Computed values

compound	space group	system	method	volume [Å³ per atom]	experiment
BaSrAu2Si2	P-6m2	4 + 4 superlattice	SevenNet-l3i5 (machine-learned potential)	26	-
Hf4Fe3Ir	P4/mmm	-	LDA	15	-
Cr2TiTe2Se2	Cm, No. 8	periodic 1/1 multilayer	r²SCAN	23	-
CdPbAs2	I-42d, No. 122	-	SG4	29	-
TiNbC	P3m1, No. 156	periodic 3/3 multilayer	HSE06	13	-
FePtAuCu	I-4m2, No. 119	-	MS1	14	-
ZrPdPtSiGe	C222, No. 21	periodic 1/1 multilayer	PBEsol	16	-
ordered SnSbO2I0.5Cl0.5	Amm2, No. 38	-	MACE-MPA-0 (machine-learned potential)	21	-
SrCu2O2	I41/amd, No. 141	-	HSE06	15	-
ordered In0.25Al0.5Ga0.25As0.25P0.25Sb0.5	P1, No. 1	periodic 2/2 multilayer	PBEsol	26	-
MgCuAgSnTe4	P2, No. 3	periodic 2/2 multilayer	PET-MAD-S 1.6 (machine-learned potential)	32	-
wurtzite AlN	-	-	vdW-DF-cx	11	volume = 10.43 Å³/atom (diffraction)